Calculated properties

Task: estimate the vdW-DF3-opt2 result for Ga2AlPSb2 (space group P3m1) (+2% biaxial strain in the (10-10) plane).
Answer: calculated band gap 0.0 eV

Q: What does AM05 give for hexagonal CoCu2 (space group P-62m, hexagonal)?
A: The calculated band gap is 0.0 eV.

Q: What does CAM-B3LYP give for Ga3AsSb2 (space group Imm2)?
A: The calculated band gap is 2.9 eV.

Task: estimate the GGA-PBEsol result for tetragonal strontium carbide (space group I4/mmm, tetragonal) (+2.4% biaxial strain in the (110) plane, other dimensions held).
Answer: calculated band gap 1.5 eV

Task: estimate the GGA-PBEsol result for rhombohedral Na2NiO2 (space group R-3m, rhombohedral) (on the lattice of Ag2NiO2).
Answer: calculated band gap 0.0 eV

Task: estimate the r²SCAN result for InSeS (space group P21/c).
Answer: calculated band gap 1.7 eV

Q: What does r2SCAN+SOC give for trigonal Ti3VGa2N2 (space group P3m1, trigonal)?
A: The calculated band gap is 0.0 eV.

Task: estimate the LDA result for tetragonal ordered In0.8Al0.2P (space group I-4m2, tetragonal).
Answer: calculated band gap 0.8 eV
Experimentally, In0.8Al0.2P (P63mc) has a band gap of 1.8 eV (nanostructure, 300 K, broad cathodoluminescence peak assigned to the shell).